Simulation summary

| compound | space group | case | theory | remark | result | lab value |
|---|---|---|---|---|---|---|
| HgMgSe2 | R3m | - | GGA-PBEsol | without LO-TO splitting | highest-frequency Γ mode without LO–TO splitting 270 cm-1 | - |
| VWS3Se | P3m1 | 8 GPa | HISS | - | total magnetic moment per atom 0.2 μ_B/atom | - |
| strontium orthogermanate | Ama2 | - | DD-RSH-CAM | - | calculated lowest direct bandgap 6.682 eV | - |
| CdPbAs2 | Ama2 | same cell size and shape as CdSnAs2 | WC | - | DOS near E_F (about ±0.4 eV) 0.178 states/eV per atom | - |
| LaScAl2O6 | P-3m1 | uniaxially strained by +0.5% along [11-20] | HSE | - | calculated lowest direct bandgap 5.285 eV; median of the optical transition energies 10.91 eV | - |
| NaBaHgBi | F-43m | - | GGA-PBEsol | - | cell volume per atom 32 Å3/atom | - |
| Cd4HgZnSe6 | P3m1 | - | PET-OMAD-S (machine-learned potential) | - | cell volume per atom 27 Å3/atom | - |
| BaYAgSe3 | Cmcm | - | MACE-MPA-0 (machine-learned potential) | - | cell volume per atom 28 Å3/atom | volume = 26.36 Å³/atom (diffraction) |
| CsNaInBi | R3m | - | PET-OMat-S (machine-learned potential) | - | G_H 4.84 GPa; E_VRH 12.63 GPa; elastic modulus C11 20.04 GPa; elastic modulus C12 12.04 GPa; elastic modulus C13 4.30 GPa; elastic modulus C33 17.18 GPa | - |
| RbMgAuTe2 | I-4m2 | - | TM | - | heat of formation -0.7 eV atom⁻¹ | - |
| K2VBr6 | Fm-3m | spins ferromagnetic | r²SCAN | - | total magnetic moment per atom 0.1 μ_B/atom | - |
| Co2NiPd | P4/nmm | - | HISS | - | DOS near E_F (about ±0.2 eV) 0.295 states/eV per atom; spin polarization near E_F -32.85 %; largest local spin magnetic moment μ_spin 2.318 μ_B | - |
| 1T-niobium(IV) telluride | P-3m1 | - | HSE06+D3(BJ) | - | DOS near E_F (about ±0.2 eV) 0.483 states/eV per atom; Fermi velocity averaged over the Fermi surface 5.960 10⁵ m/s | - |
| C2Cl16Si6 | P-1 | 4.5 GPa | HSE06+D3 | - | CBM effective mass 0.97 m_e | - |
| BaGeTeO6 | P-6c2 | - | SevenNet-l3i5 (machine-learned potential) | - | cell volume per atom 15 Å3/atom | - |
| brownmillerite-type Sr2In2O5 | - | -1.6% biaxial strain parallel to (100) | HSE | - | calculated lowest direct bandgap 2.236 eV | - |
| Mg2AlBiO6 | R3 | +1.6% biaxial strain parallel to (0001) | GGA-PBEsol | doubtful | hole effective mass (harmonic mean over directions) 2.152 m_e | - |
| CsKO8BrCl | R3m | - | rMGGAC | - | absorption edge at α = 10 μm⁻¹ 6.613 eV; optical reflectivity at a wavelength of 589 nm 4.882 %; n at 589 nm 1.567; optical constant k at λ = 589 nm 0.000; n at 193 nm 1.919; optical constant k at λ = 193 nm 0.017 | - |
| Ti2RuSi2 | P4/mbm | uniaxially strained by -1.6% along [100] | HLE17 | - | DOS near E_F (about ±0.2 eV) 0.638 states/eV per atom | - |
| LuAgOSe | P4/nmm | - | GGA-PBEsol | - | CBM effective mass 0.15 m_e | - |
| Y2RePt3Si4 | P-4m2 | - | MACE-MPA-0 (machine-learned potential) | - | heat of formation -1.0 eV atom⁻¹ | - |
| HfTaMo2Ge2 | P4mm | - | HSE | - | cell volume per atom 17 Å3/atom | - |
| Rb2PdPtO4 | Amm2 | +1.2% biaxial strain parallel to (100) | r²SCAN | - | cell volume per atom 22 Å3/atom | - |
| cotunnite hafnium(IV) oxide | - | -1.5% biaxial strain parallel to (001) | GLLB-SC | - | CBM effective mass 0.88 m_e | - |